Computed values

* Cu2Au5 (C2/c), (1 1 0) facet, 8.9-Å-thick slab: r²SCAN (remark: doubtful) near-Fermi-level density of states (DOS, window half-width ≈ 0.2 eV) 0.253 states/eV per atom
* Lu3YLa2O9 (P3m1): r²SCAN+D3(BJ) formation energy from the elements -3.8 eV per atom
* YAu2Al2 (I4/mmm), (100) surface, 10.2 Å film: r²SCAN+D3(BJ) (remark: doubtful) near-Fermi-level density of states (DOS, window half-width ≈ 0.2 eV) 0.568 states/eV per atom
* Y2LaMg5 (I4/mmm), (1 0 0) facet, 10.6-Å-thick slab: HISS near-Fermi-level density of states (DOS, window half-width ≈ 0.2 eV) 0.843 states/eV per atom
* LaAuS2 (R-3m), Pt substituting for Au, 1 in 7: N12-SX calculated widest band gap in the vicinity of the Fermi level 1.702 eV, calculated HOMO-LUMO energy gap ΔE_HL 1.337 eV, total spin moment per cell 1 μ_B, largest atomic spin magnetic moment 0.682 μ_B
* LaTlI (P-3m1), sheet, 1 layer: rVV10 formation energy from the elements -1.0 eV per atom
* Zn3PbSSe3 (Pmm2): MS2 (remark: doubtful: it includes the strain energy of another functional's geometry) formation energy from the elements -0.5 eV per atom
* AlB2-type MgB2 (P6/mmm), (10-11) surface, 6.3 Å film: rMS-RPBEl calculated band gap E_g 0.0 eV; vs measured: bulk MgB2 (P6/mmm): band gap 0 eV (a metal, no gap)
* ordered Hg0.25Mg0.75Te (Pmm2): GGA-PBEsol bulk modulus K 38 GPa
* Al2Ga5ScN8 (Cm), neutral N vacancy (V_N) (site 4 of 8), 32-atom simulation cell, with respect to the elemental phases: rev-vdW-DF2 (remark: doubtful: it includes the strain energy of another functional's geometry) E_f 4.6 eV
* Cu2AgAu4 (Pbam), Pd incorporated on the Au sublattice (Pd_Au) (12-fold site), on 1 of 16 sublattice sites: r²SCAN+D3(BJ)-ATM substitution energy E_sub -0.2 eV
* Ga4PdSc5 (P4/mmm), (1 1 0) facet, 7.0-Å-thick slab: BEEF-vdW near-Fermi-level density of states (DOS, window half-width ≈ 0.2 eV) 1.212 states/eV per atom
* HP2-SiS2 (P21/c), Co substituting for Si (site 3 of 3), 1 in 12: r²SCAN (remark: doubtful) calculated widest band gap in the vicinity of the Fermi level 1.059 eV
* RbKMgH4 (I4mm), neutral Mg vacancy, 63-atom cell, from the pure elements: PET-OMat-S+D3(BJ) (machine-learned potential) E_f 4.5 eV
* YAuSi (P31m): r²SCAN length of lattice vector a 6.994 angstrom, unit-cell edge length c 4.164 angstrom
* Ga3AlSb4 (C2221), In substituting for Al, 1 in 4: HSE (remark: doubtful: it includes the strain energy of another functional's geometry) substitution energy E_sub 0.2 eV
* Hf3SSe2Te3, neutral Se antisite on the S site (Se_S) in a sheet, supercell size: 36 atoms: GGA-PBEsol thickness d from the bottommost to the topmost atom 3.386 angstrom, mean outward relaxation of the nearest neighbours around the defect 0.019 angstrom, maximum change in position of a host atom 0.032 angstrom
* Mo4V5 (I4/mmm), (1 1 0) facet, 19.3-Å-thick slab: r²SCAN+D3(BJ)-ATM near-Fermi-level density of states (DOS, window half-width ≈ 0.2 eV) 0.911 states/eV per atom
* BaPt2GeBi (P21/m), (0 1 0) facet, 7.0-Å-thick slab: HISS+SOC E_vac − E_F 3.5 eV
* AlMo (Fd-3m), (1 1 0) facet, 6.5-Å-thick slab: r²SCAN average nearest-neighbour interatomic distance 2.611 angstrom, film thickness (nucleus to nucleus) 4.546 angstrom, minimum nearest-neighbour distance 2.574 angstrom
* Pd7V5 (C2/m), (1 1 0) facet, 10.3-Å-thick slab: MEAM (force field) E_surf 2.4 J m-2
* Zr3HfSb2As2 (P3m1), Zn incorporated on the As sublattice (Zn_As) (next to 6 Zr), on 1 of 8 sublattice sites: OFR2 (remark: doubtful: it includes the strain energy of another functional's geometry) substitution energy E_sub 2.7 eV
* AgCu9 (P4/m): GGA-PBEsol bulk modulus K 161 GPa
* Hf2CoNi6 (C2/m), (001) surface, 11.9 Å film: HISS near-Fermi-level density of states (DOS, window half-width ≈ 0.2 eV) 0.299 states/eV per atom, spin polarisation in the vicinity of the Fermi level 13.08 %, largest atomic spin magnetic moment 1.967 μ_B